First-principles data

[HISS] Mn₂MgC (space group R3m, rhombohedral): theoretical band gap = 0.00 eV
[PBEsol] Mn3Co4Sn (space group P4/mmm): enthalpy of formation = 0.00 eV/atom
[PBEsol] Ni₃Co₃FeMn (space group C2/m, monoclinic) (remark: without LO-TO splitting): highest phonon wavenumber at q = 0 (without LO–TO splitting) = 319 cm⁻¹
[AM05] SnInBiTe4, sheet, +2% uniaxial strain along a shortest lattice vector: theoretical minimum vertical band gap = 0.726 eV
[SevenNet-l3i5 (machine-learned potential)] BiLa₄Se₂S (space group Fmmm, orthorhombic): lowest zone-centre optic mode frequency (negative when imaginary) = 34.26 cm⁻¹
[SevenNet-l3i5+D3(BJ) (machine-learned potential)] Cu₃K₂Br₅ (space group C2/m, monoclinic): enthalpy of formation = -0.97 eV/atom
[HSE06] Mn₂PbF₆ (space group P3̄1m, trigonal): maximum local spin moment = 4.645 μB
[rev-vdW-DF2] In₂BaO₄ (space group R3̄m, rhombohedral): G_VRH = 26.50 GPa, E_Hill = 72.43 GPa, second-order elastic constant C11 = 103.2 GPa, second-order elastic constant C12 = 69.24 GPa, second-order elastic constant C13 = 80.46 GPa, second-order elastic constant C33 = 185.7 GPa
[PET-MAD-S 1.6 (machine-learned potential)] zinc-blende GaSb: bulk modulus K = 49 GPa [experiment: bulk modulus = 56.2 GPa (300 K, from elastic constants)]
[HSE12s+SOC] infinite-layer CuSrO₂ (space group P4/mmm, tetragonal): theoretical band gap = 0.00 eV [experiment: CuSrO2 (phase not stated): optical gap = 1.8 eV]
[r²SCAN] Zr4Ti4Ag3Hg (space group I4mm): cell volume per atom = 19.4 A^3/atom
[r²SCAN] CuZrMg₂ (space group Cmcm, orthorhombic): electronic DOS in a window of about ±0.2 eV centered on the Fermi energy = 0.660 states/eV per atom, relative energy vs. the I4/mmm polymorph = 76.81 meV per atom